| Crystal | Space group | Method | PBEsol volume at 300 K including vibrational effects [A^3/atom] | experimental value |
|---|---|---|---|---|
| Nd₂Zn₆Ge₃ | P6̄2m | PBEsol, at 300 K with vibrations | 18.35 | volume = 18.75 Å³/atom (diffraction) |